Compound & Space group & System & Method & Remark & Result & experimental value \\
\hline
SbTaC2 & P3m1 & - & PBE+D3(BJ) & - & mean atomic volume 16.9 Å^3/atom & - \\
NiCo$_2$Si$_6$ & I4/mmm & [110] axis strained uniaxially by -2% & AM05 & - & near-Fermi-level density of states (DOS, window half-width ≈ 0.2 eV) 0.254 states/eV per atom & - \\
BiFeZr$_2$Te$_2$ & P$\bar{4}$m2 & -3% (001) biaxial strain & MACE-MPA-0 (machine-learned potential) & - & mean atomic volume 22.4 Å^3/atom & - \\
ordered Pd$_2$Si$_{0.5}$Ge$_{0.5}$ & P$\bar{6}$m2 & P = 3 GPa & DFT-PBEsol & - & near-Fermi-level density of states (DOS, window half-width ≈ 0.2 eV) 0.469 states/eV per atom & - \\
GaSBr & Pmmn & - & PBE+D3(BJ) & doubtful & m$_e$* 0.66 m₀ & - \\
rock-salt tin antimonide & Fm$\bar{3}$m & [001] axis strained uniaxially by -0.5% & SCAN & - & mean atomic volume 28.6 Å^3/atom & unstrained SnSb (Fm-3m): volume = 28.79 Å³/atom (diffraction) \\
NbPb$_2$LaO$_6$ & Amm2 & - & MACE-MPA-0+D3(BJ) (machine-learned potential) & - & heat of formation -2.35 eV atom⁻¹ & - \\
BVO & Cmmm & - & SevenNet-l3i5 (machine-learned potential) & - & lowest optical phonon frequency at Γ (imaginary shown as negative) 79.31 cm^-1 & - \\